C4 O4 Sr1 [I41/amd] | HSE06 | heat of formation: -1.23 eV per atom
Be2 F8 Na2 Sr1 [R-3m], under +3.6% shear between [11-20] and [1-100] | PET-MAD-S 1.6 (machine-learned potential) | strain energy: -4.029 meV/atom | τ_shear: 0.620 GPa
Hf2 Sn3 Te10 [P-3m1], (0001) plane strained biaxially by +2%, remaining dimensions unchanged | MVS | calculated band gap: 0.22 eV
C4 O1 Sn5 [Immm], +3% equibiaxial strain in (001) | HSE06 | mean atomic volume: 14.3 Å^3/atom
MnPb3S2Te2 [R-3m] | HSE06 | calculated band gap: 0.67 eV
Ag1 Sn1 Y1 [P63mc], (0001) plane strained biaxially by +3.6%, remaining dimensions unchanged | r2SCAN | mean nearest-neighbour distance: 2.979 Å | minimum distance from Y to its nearest neighbors: 3.117 Å | d_max from Y to its first coordination shell: 3.723 Å
Heusler NbCo2Al [Fm-3m], -1.5% uniaxial deformation along [001] | LDA | electronic density of states near the Fermi level (within about 0.2 eV): 0.758 states/eV per atom | mean Fermi velocity ⟨vF⟩: 2.265 10⁵ m/s | spin polarization near EF: 2.89 % | maximum site-projected spin moment: 0.804 Bohr magnetons; vs lab value: unstrained NbCo2Al (Fm-3m): ordered moment = 0.67 μB (for Co)
As1 Ge1 Ni1 Zr1 [P4/nmm], under +0.75% shear between [110] and [001] | r2SCAN | calculated band gap: 0.00 eV